compound, space group, system, theory, remark, result, experiment
beta-lithium metatitanate, -, -, GGA-PBE, -, lattice constant a 5.088 Å; lattice constant b 8.836 Å; lattice constant c 9.799 Å; density 3.363 g/cm³; mean distance to the nearest neighbour 2.009 Å; β of the conventional cell 100.3 °, "a = 5.049, b = 8.807, c = 9.715 Å (powder X-ray diffraction, on the paper's own axes), density 3.42 g/cm³"
K2ZnO2, Immm, -, GGA-PBEsol, -, lattice constant a 3.098 Å; lattice constant b 5.254 Å; lattice constant c 10.70 Å; density 3.347 g/cm³; mean distance to the nearest neighbour 2.261 Å, "K2ZnO2 (orthorhombic, Ibam): density 3.36 g/cm³"
InGaO3 II, -, -2% (0001) biaxial strain, GGA-PBEsol, -, lattice constant a 3.262 Å; lattice constant c 12.29 Å; density 6.818 g/cm³; mean distance to the nearest neighbour 1.981 Å; shortest distance from In to its first shell of neighbours 2.176 Å; longest distance from In to its first shell of neighbours 2.176 Å, "unstrained InGaO3 (P63/mmc): a = 3.31, c = 12.039 Å (diffraction)"
Ba2CaHf3O9, Amm2, +1.2% uniaxial strain parallel to [100], GGA-PBE, -, lattice constant a 4.213 Å; lattice constant b 5.883 Å; lattice constant c 17.71 Å; density 7.523 g/cm³; mean distance to the nearest neighbour 2.206 Å; shortest distance from Ba to its first shell of neighbours 2.884 Å, -
cuprous bromide (CuBr), P6_3/mmc, -, PBE+D3(BJ), -, lattice constant a 4.134 Å; lattice constant c 5.775 Å; density 5.574 g/cm³; mean distance to the nearest neighbour 2.387 Å; shortest distance from Cu to another atom 2.387 Å, "CuBr (sphalerite, F-43m): density 5.26 g/cm³ (shock-synthesized, metastable contracted cell)"
MnFeCo2Ni4, Pmm2, +3.6% uniaxial strain parallel to [001], GGA-PBEsol, -, lattice constant a 3.452 Å; lattice constant b 3.461 Å; lattice constant c 7.231 Å; density 8.908 g/cm³; mean distance to the nearest neighbour 2.444 Å; shortest distance from Fe to its first shell of neighbours 2.444 Å, -
HfVO4, Pc, ferromagnetic order, GGA-PBEsol, -, lattice constant a 4.893 Å; lattice constant b 4.857 Å; lattice constant c 5.298 Å; density 7.790 g/cm³; mean distance to the nearest neighbour 1.895 Å; β of the conventional cell 96.52 °, -
Ba2SnTiO6, P4/mmm, +1.5% (001) biaxial strain, GGA-PBE, -, lattice constant a 5.890 Å; lattice constant c 4.084 Å; density 6.296 g/cm³; mean distance to the nearest neighbour 2.208 Å; shortest distance from Ti to its first shell of neighbours 2.024 Å; longest distance from Ti to its first shell of neighbours 2.042 Å, -
Cr4ZrMo3N8, Cm, -1.2% uniaxial strain along [010], GGA-PBEsol, -, lattice constant a 22.11 Å; lattice constant b 2.768 Å; lattice constant c 4.870 Å; density 7.980 g/cm³; mean distance to the nearest neighbour 2.043 Å; shortest distance from Zr to its first shell of neighbours 2.185 Å, -
NaSbBr2Cl2, Pm, +1% biaxial strain in the (100) plane, PBE+D3(BJ), -, lattice constant a 6.515 Å; lattice constant b 4.101 Å; lattice constant c 7.229 Å; density 3.477 g/cm³; mean distance to the nearest neighbour 2.733 Å; shortest distance from Cl to its first shell of neighbours 2.645 Å, -
hydrogen bromide phase III, -, -, r²SCAN+D3(BJ), doubtful, lattice constant a 6.200 Å; lattice constant c 5.403 Å, "a = 6.12, b = 5.44, c = 5.614 Å (diffraction, on the paper's own axes)"
Au3In4Sn2, P-3m1, +0.75% uniaxial strain parallel to [0001], r²SCAN, -, lattice constant a 4.641 Å; lattice constant c 11.70 Å; density 9.792 g/cm³; mean distance to the nearest neighbour 2.859 Å; shortest distance from Sn to its first shell of neighbours 2.879 Å; longest distance from Sn to its first shell of neighbours 2.887 Å, -
CsTiSSe, Pmm2, -, LDA, -, lattice constant a 3.914 Å; lattice constant b 4.077 Å; lattice constant c 7.796 Å; density 3.895 g/cm³; mean distance to the nearest neighbour 2.570 Å, -
ordered Hg0.4Mg0.6S0.8Se0.2, R3m, -1% (0001) biaxial strain, GGA-PBEsol, -, lattice constant a 4.075 Å; lattice constant c 50.37 Å; density 4.686 g/cm³; mean distance to the nearest neighbour 2.486 Å; shortest distance from Hg to its first shell of neighbours 2.514 Å; longest distance from Hg to its first shell of neighbours 2.607 Å, -
Hf2Zr3CN4, R-3m, -0.5% (0001) biaxial strain, r²SCAN, -, lattice constant a 3.225 Å; lattice constant c 39.84 Å; density 9.699 g/cm³; mean distance to the nearest neighbour 2.281 Å; shortest distance from N to its first shell of neighbours 2.278 Å; longest distance from N to its first shell of neighbours 2.302 Å, -
Sm3MnAlS7, P6_3, -, GGA-PBE, -, lattice constant a 9.874 Å; lattice constant c 6.149 Å, "a = 9.791, c = 6.1 Å"